Calculations on Mg$_2$PBr [R3m, no. 160] ((11$\bar{2}$0)-plane biaxial strain: -3%, cell clamped out of plane) with GW (G0W0 from PBE) yield a theoretical smallest direct gap of 1.259 eV.

Calculations on Sc$_2$InN$_3$ [I4/mmm, no. 139] with PBE yield a theoretical smallest direct gap of 0.575 eV.

When ErGa3 (Pm-3m) at ambient pressure is measured, the volume is 18.67 Å³/atom (diffraction). Calculations on ErGa$_3$ [Pm$\bar{3}$m, no. 221] (at a pressure of 10 GPa) with MACE-MPA-0 (machine-learned potential) yield a volume of 17.3 Å³/atom.

Calculations on Rb$_2$AgPO$_4$ [P2$_1$/m, no. 11] with vdW-DF yield a mean electron mass of 0.48 m_e.

Calculations on rocksalt TiN [Fm$\bar{3}$m, no. 225] (uniaxial [111] strain of +1.5%, laterally clamped) with LDA yield a density of states within about 0.2 eV of the Fermi level of 0.431 states/eV per atom and a mean Fermi velocity of 6.909 10⁵ m/s.

Calculations on Sr$_2$TiNbO$_6$ [I4/m, no. 87] (biaxially strained by +3% in the (001) plane) with PBE yield a lattice constant a of 5.816 Å, a lattice constant c of 7.892 Å, a density of 5.126 g/cm³, a mean distance to the nearest neighbour of 2.176 Å, a shortest distance from Nb to its first shell of neighbours of 1.988 Å and a longest distance from Nb to its first shell of neighbours of 2.055 Å.

With MACE-MPA-0 (machine-learned potential), we obtain for MgMn$_5$Ir$_2$ [Amm2, no. 38] a shear modulus (Hill average) of 52.54 GPa, a Young's modulus (Hill average) of 132.0 GPa, a Poisson's ratio (Hill average) of 0.256, a longitudinal speed of sound in a polycrystal of 3.906 km/s, a transverse speed of sound in a polycrystal of 2.236 km/s and an elastic Debye temperature of 310.6 K.

With PBE, we obtain for ordered Sn$_{0.5}$Si$_{0.5}$O$_2$ [Cmmm, no. 65] (uniaxial [001] strain of +0.5%) a volume of 10.2 Å³/atom.

Calculations on ordered ZrBr$_{1.5}$Cl$_{2.5}$ [P1, no. 1] ((001)-plane biaxial strain: +2%, cell clamped out of plane) with PBE+D3(BJ) yield an energy relative to the unstrained cell of 1.557 meV/atom and a mean in-plane stress, positive in tension of 0.522 GPa.

As measured, LiZnN (F-43m) has a volume of 9.67 Å³/atom (diffraction). Calculations on LiZnN [P$\bar{4}$3m, no. 215] with revPBE+D3(BJ) yield a volume of 9.7 Å³/atom.

When unstrained BaTiO3 (tetragonal, P4mm) is measured, the smallest direct gap is 3.13 eV (single crystal, 298 K, from k^2 extrapolation, optical absorption edge). Calculations on rhombohedral BaTiO$_3$ ((0001)-plane biaxial strain: +3%, cell clamped out of plane) with GLLB-SC yield a theoretical smallest direct gap of 4.959 eV.

Calculations on AlBN2 [P-6m2] with rev-vdW-DF2 yield an energy of formation of -0.52 eV/atom.

Calculations on GdGa$_2$AlO$_6$ [Cm, no. 8] with PBE yield a mean electron mass of 0.31 m_e.

With LDA, we obtain for Pb4SnSe5 [R-3m] (+1% biaxial strain in the (0001) plane) a theoretical band gap of 0.00 eV.

Calculations on SbGaAl$_2$N$_4$ [Pm, no. 6] with HSEsol yield a theoretical band gap of 0.58 eV.

With SCAN, we obtain for Sn9Ge3O16 [C222] a hole mass (harmonic mean over directions) of 1.302 m_e.

With PBEsol, we obtain for YCd$_3$Si$_2$ [P6/mmm, no. 191] a density of 6.397 g/cm³, a mean distance to the nearest neighbour of 2.878 Å, a lattice constant a of 5.606 Å, a lattice constant c of 4.599 Å and a mean distance from the Cd site to its 8 nearest neighbours of 2.808 Å.

When WO3 (P21/c) is measured, the band gap is 2.75 eV (crystalline). With PBE0@PBE, we obtain for WO3 [R-3c] a theoretical band gap of 2.73 eV.

With PBE+D3(BJ), we obtain for NbSn$_3$Se$_8$ [P$\bar{6}$m2, no. 187] a density of states within about 0.4 eV of the Fermi level of 0.500 states/eV per atom.

Calculations on MgVAsO$_6$ [Cm, no. 8] with LDA yield a mean electron mass of 2.75 m_e.

Calculations on InBNP [P3m1, no. 156] with PBE+D3(BJ) (remark: without LO-TO splitting) yield a top optical phonon of 788 cm-1.

Calculations on Sn$_6$S$_5$Se [P$\bar{3}$m1, no. 164] with PBEsol yield an energy of formation of -0.46 eV/atom.

Calculations on LaRu$_2$P$_2$ [I4/mmm, no. 139] with PET-OMAD-S (machine-learned potential) yield a volume of 17.1 Å³/atom.

With PBE, we obtain for Ga$_3$P$_2$As [I$\bar{4}$m2, no. 119] an energy of formation of -0.39 eV/atom.

With PBE, we obtain for Sb2Pb2O7 [Fd-3m] (-2% uniaxial strain along [110]) (remark: doubtful: the cells may differ in a second way, such as a distortion that only some of them made, so their differences needn't come from the stated change) a density of states within about 0.4 eV of the Fermi level of 0.225 states/eV per atom.

Calculations on YScH$_6$O$_6$ [P$\bar{6}$, no. 174] with PBEsol yield a hole mass (harmonic mean over directions) of 1.034 m_e.

Calculations on CdHg$_4$ZnS$_6$ [Cm, no. 8] with PET-OMat-S (machine-learned potential) yield a bulk modulus of 52 GPa.

Calculations on a 2D slab of PbO with PBEsol yield an ionization energy of 4.69 eV.

With MACE-MPA-0 (machine-learned potential), we obtain for YTiO$_2$S [P4/mmm, no. 123] an energy of formation of -2.46 eV/atom.

Calculations on a sheet of Sb2SeTe2 (+0.75% biaxial strain in its plane) with PBEsol (remark: doubtful) yield an electron affinity of 4.79 eV.

With PBE, we obtain for NiAl [R$\bar{3}$m, no. 166] (initially C2/m) a transverse speed of sound in a polycrystal of 3.273 km/s and an elastic Debye temperature of 468.6 K.

Calculations on ordered In$_{0.25}$Ga$_{0.5}$Al$_{0.25}$Se [P3m1, no. 156] (biaxially strained by -1% in the (0001) plane) with PBE+D4 yield a mean electron mass of 0.48 m_e.